Calculated properties

## 1T-zirconium ditelluride, under uniaxial strain of +2% in the [112̄0] direction
r2SCAN+D3(BJ) results
lowest optical phonon frequency at Γ (imaginary shown as negative): 104.1 cm-1

## diamond-structure lead
DFT-HSE06 results
computed bandgap: 0.00 eV
experiment: Pb (Fm-3m): band gap 0 eV (a metal, no gap)

## Zr-Pt-Pd-Al compound Zr₂PtPdAl₂ in #187
DFT-r2SCAN results
(ρλ)_ab: 22.78 10⁻¹⁶ Ω m²
c-axis resistivity–mean free path product: 5.157 10⁻¹⁶ Ω m²
Poisson's ratio (Hill): 0.346
speed of sound (longitudinal, polycrystalline): 4.893 km/s
polycrystalline shear wave velocity: 2.373 km/s
Debye temperature from elastic constants: 307.4 K

## MgFeF₆ (magnesium iron fluoride) in #148, +1.6% isotropic strain within the (0001) plane
DFT-r2SCAN results
lowest optical phonon frequency at Γ (imaginary shown as negative): -675.1 cm-1

## NaKSe (sodium potassium selenide) in #166
DFT-r2SCAN results
electron effective mass: 0.29 m_0

## Sb₂Se₂Te in #160
rev-vdW-DF2 results
unit cell dimension a: 4.151 angstrom
cell length c: 29.10 angstrom
ρ_calc: 6.071 g/cm3
mean nearest-neighbour (NN) spacing: 2.932 angstrom
smallest first-neighbour distance of antimony: 2.845 angstrom
distance from Sb to its farthest first-shell neighbor: 3.042 angstrom
experiment: a = 4.112, c = 29.495 Å (diffraction)

## Mg-Ti-Ru-Ir compound MgTiRuIr in #216
DFT-r2SCAN results
ρ_calc: 10.43 g/cm3
mean nearest-neighbour (NN) spacing: 2.664 angstrom
unit cell dimension a: 6.152 angstrom
average of the 8 shortest interatomic distances from the Ti site: 2.664 angstrom

## ordered CaS₀.₂₅Se₀.₇₅ in #65, -2.4% isotropic strain within the (001) plane
PET-OMAD-S (machine-learned potential) results
energy relative to the unstrained structure: 10.01 meV atom⁻¹
mean in-plane stress σ_∥ (positive = tensile): -2.817 GPa

## Ba-Ag-Sn compound BaAgSn in #187
DFT-r2SCAN results
average Fermi velocity: 5.073 10⁵ m/s

## HfPtSSe3 in P3m1, at 1.5 GPa
DFT-HSE06 results
computed bandgap: 0.56 eV

## ordered Cd₀.₅Zn₀.₅Te in #122
vdW-DF-C09 results
ΔE (vs. R3m phase): -13.29 meV atom⁻¹

## TlKHgTe (thallium potassium mercury telluride) in #216
PET-OMat-S (machine-learned potential) results
remark: without LO-TO splitting
ω_max(Γ): 103 cm-1

## Zr-V-Mo compound Zr₂VMo₂ in #166, in the unit cell of Ti₂VMo₂
HISS results
lowest optical phonon frequency at Γ (imaginary shown as negative): 174.3 cm-1

## Hf-Au-Ga compound HfAuGa in #216
PET-OMat-S (machine-learned potential) results
cell volume per atom: 20.5 Å³/atom

## Zn-Ag-Au compound Zn₈AgAu in #10
DFT-r2SCAN results
electronic density of states near the Fermi level (within about 0.2 eV): 0.286 states/eV per atom

## Ti₂Zr₃WC₃ (titanium zirconium tungsten carbide) in #156, in the unit cell of Ti₂Ta₃WC₃
DFT-HSE06 results
computed bandgap: 0.00 eV